TiWO₅ (Pmc2₁, No. 26) was studied in PET-OMat-S (machine-learned potential), where its cell volume per atom equals 17 A^3/atom.
Within DFT (PBEsol), CoCuCr4O8 (F-43m) (remark: not the ground state; doubtful) is found to have a cell volume per atom of 10 A^3/atom.
AgSe (Pnma, No. 62) was studied in DFT (PBE), where its cell volume per atom equals 23 A^3/atom.
LaAgTi₂O₆ (P4/mmm, No. 123) ((001)-plane biaxial strain: +3.6%) was studied in MACE-MPA-0+D3(BJ) (machine-learned potential), where its cell volume per atom equals 12 A^3/atom.
Within PBE+D3(BJ), TaWSSe₃ (P3m1, No. 156) ((0001)-plane biaxial strain: +1.5%) is found to have a cell volume per atom of 20 A^3/atom.
Within DFT (PBEsol), CuGaOTe (P3m1, No. 156) (under 4.5 GPa) is found to have a cell volume per atom of 17 A^3/atom.
Within DFT (PBEsol), PbGe₂Te₃ (P3̄m1, No. 164) ((0001)-plane biaxial strain: +0.5%) is found to have a cell volume per atom of 28 A^3/atom.
RhPd (R3̄m, No. 166) ((0001)-plane biaxial strain: +1.5%) was studied in DFT (PBEsol), where its cell volume per atom equals 14 A^3/atom.
Within DFT-LDA, NiSn (Pm3̄m, No. 221) is found to have a cell volume per atom of 15 A^3/atom. As measured, NiSn (P63/mmc) has a volume of 18.18 Å³/atom (diffraction).
ZrSn₃Te₈ (R3̄m, No. 166) was studied in PET-OMAD-S (machine-learned potential), where its cell volume per atom equals 31 A^3/atom.
Within r2SCAN meta-GGA, In₃NAs₂ (I4̄m2, No. 119) is found to have a cell volume per atom of 24 A^3/atom.
Within DFT (PBEsol), MgZn₃S₃Se (P3m1, No. 156) is found to have a cell volume per atom of 21 A^3/atom.
MnC2O6 (P21/c) (+1.2% biaxial strain in the (001) plane) was studied in r²SCAN+D3(BJ), where its cell volume per atom equals 14 A^3/atom. In experiments on unstrained MnC2O6 (C2/c), the volume is 14.68 Å³/atom (diffraction).
Within r2SCAN meta-GGA, Li3Ag3Sn2 (R3m) is found to have a cell volume per atom of 18 A^3/atom.
Within DFT-LDA, CsAu (Pm3̄m, No. 221) (-1.5% strain applied along the [111] axis) is found to have a cell volume per atom of 33 A^3/atom. In experiments on unstrained CsAu (Pm-3m), the volume is 38.60 Å³/atom (293 K, diffraction).
Within DFT (PBEsol), Nb₃Mo₃Al₂ (Pmm2, No. 25) (+0.8% strain applied along the [100] axis) is found to have a cell volume per atom of 16 A^3/atom.
GaB₂N₂P (P3m1, No. 156) was studied in r²SCAN+D4, where its cell volume per atom equals 9 A^3/atom.
Within DFT (PBE), LiCu₂ (P6/mmm, No. 191) is found to have a cell volume per atom of 13 A^3/atom.
Within MACE-MPA-0 (machine-learned potential), KEuHfWO₆ (F4̄3m, No. 216) (under 3 GPa) is found to have a cell volume per atom of 13 A^3/atom.
Within PET-OMat-S (machine-learned potential), Pd₃Au₃Sn₂ (R3m, No. 160) is found to have a cell volume per atom of 18 A^3/atom.
zinc-blende SiGe (F4̄3m, No. 216) ((110)-plane biaxial strain: -1.6%) was studied in PET-MAD-S 1.6 (machine-learned potential), where its cell volume per atom equals 21 A^3/atom.
Within DFT (PBEsol), Cu is found to have a cell volume per atom of 11 A^3/atom. As measured, Cu (Fm-3m) has a volume of 11.81 Å³/atom (diffraction).
AsTe (Fm-3m) (+1.6% uniaxial strain along [111]) was studied in PBE+D3, where its cell volume per atom equals 26 A^3/atom.
Within CHGNet 0.3.0 (machine-learned potential), MgZrO₃ (I4/mcm, No. 140) is found to have a cell volume per atom of 13 A^3/atom.
Within GFN1-xTB (tight binding), SnGe (R3m, No. 160) ((0001)-plane biaxial strain: +1%) is found to have a cell volume per atom of 29 A^3/atom.
Ta₂NbN₃ (R32, No. 155) ((101̄0)-plane biaxial strain: -0.8%) was studied in DFT-LDA, where its cell volume per atom equals 10 A^3/atom.
HfSn₃O₈ (C222, No. 21) ((001)-plane biaxial strain: -1.5%) was studied in DFT (PBEsol), where its cell volume per atom equals 14 A^3/atom.
Within PET-OMat-S (machine-learned potential), Zn₄SSe₂Te (Pm, No. 6) is found to have a cell volume per atom of 24 A^3/atom.
Within GFN1-xTB (tight binding), AlB₅N₃P₃ (Amm2, No. 38) is found to have a cell volume per atom of 13 A^3/atom.
HfSnGe₄Si₂O₁₆ (Cm, No. 8) ((100)-plane biaxial strain: -3%) was studied in DFT (PBEsol), where its cell volume per atom equals 9 A^3/atom.
B1 InN (+0.75% strain applied along the [001] axis) was studied in GFN1-xTB (tight binding), where its cell volume per atom equals 14 A^3/atom. Measurements on unstrained InN (P63mc) find a volume of 15.39 Å³/atom (diffraction).
Within DFT (PBE), MgZnO₂ (Pmn2₁, No. 31) (-2% strain applied along the [010] axis) is found to have a cell volume per atom of 12 A^3/atom.